compound	space group	experimental value	theory	cell volume per atom [Å3/atom]
tetragonal Ca3Al2O6	I4/mmm	Ca3Al2O6 (Pm-3m): volume = 13.43 Å³/atom (diffraction)	rigid-ion Morse (force field)	11.5